Simulation summary

Task: estimate the PBEsol result for platinum zinc silicide (Pt2Zn2Si) (#164).
Answer: lowest zone-centre optic mode frequency (negative when imaginary) 111.1 cm-1, phonon contribution to the basal-plane electrical resistivity at room temperature 10.95 μΩ cm, phonon-limited electrical resistivity ρ_c at room temperature 19.79 μΩ cm, λ 0.424 and electron MFP at room temperature 8.967 nm

Q: What does PBEsol give for intermetallic MgRhCuIn (#47)?
A: The lowest zone-centre optic mode frequency (negative when imaginary) is 72.06 cm-1.

Task: estimate the PET-OMAD-S (machine-learned potential) result for barium copper arsenide (BaCu4As2) (#65) (at a pressure of 10 GPa) (remark: without LO-TO splitting).
Answer: top zone-centre optical mode 293 cm-1

Q: What does r²SCAN give for aluminum gallium nitride (AlGaN2) (#115) (superlattice with 4/4 periodicity)?
A: The volume per atom is 10.9 Å³/atom.

Task: estimate the PBEsol result for intermetallic CuIr3 (#65) (-2.4% strain applied along the [100] axis).
Answer: lowest zone-centre optic mode frequency (negative when imaginary) 68.72 cm-1

Task: estimate the PET-MAD-S 1.6 (machine-learned potential) result for TlSe-type InGaTe2 (I4/mcm) (+2% biaxial strain in the (110) plane, other dimensions held) (remark: without LO-TO splitting).
Answer: top zone-centre optical mode 225 cm-1

Task: estimate the HSE06 result for Cu3AsTe2Se2 (#5).
Answer: near-Fermi-level density of states (DOS, window half-width ≈ 0.2 eV) 0.098 states/eV per atom

Q: What does MACE-MPA-0+D3(BJ) (machine-learned potential) give for hafnium titanium sulfide (Hf2TiS6) (#164) (-2% equibiaxial strain in (0001))?
A: The volume per atom is 20.1 Å³/atom.

Task: estimate the SCAN+rVV10 result for WNb3Se4Te4 (#156).
Answer: volume per atom 23.9 Å³/atom

Task: estimate the PBEsol result for Li2SrSiO4 (lithium strontium orthosilicate) (#121).
Answer: ΔH_f -2.74 eV per atom

Q: What does PBEsol give for Rb2TeF4Br2 (#139)?
A: The Debye temperature (elastic) is 119.1 K.

Task: estimate the r²SCAN result for Ta3Ru (Immm).
Answer: near-Fermi-level density of states (DOS, window half-width ≈ 0.2 eV) 0.489 states/eV per atom and Fermi-surface average of v_F 5.339 10⁵ m/s

Task: estimate the vdW-DF3-opt1 result for intermetallic CuAg (#187).
Answer: near-Fermi-level density of states (DOS, window half-width ≈ 0.2 eV) 0.306 states/eV per atom and Fermi-surface average of v_F 11.18 10⁵ m/s

Task: estimate the r²SCAN result for Na2TlInBr4 (P2/m) (-1.5% uniaxial strain along [100]) (remark: without LO-TO splitting).
Answer: top zone-centre optical mode 155 cm-1

Task: estimate the PBEsol result for In2Al3As3P2 (#160) (at a pressure of 1.5 GPa).
Answer: lowest zone-centre optic mode frequency (negative when imaginary) 39.68 cm-1, average ε_∞ 10.05 and directionally averaged long-wavelength refractive index 3.170

As measured, unstrained ZrSe3 (P21/m) has a volume of 23.74 Å³/atom (diffraction).
Task: estimate the SCAN+rVV10 result for ZrSe3 (P21/m) (+3% biaxial strain in the (001) plane).
Answer: volume per atom 25.1 Å³/atom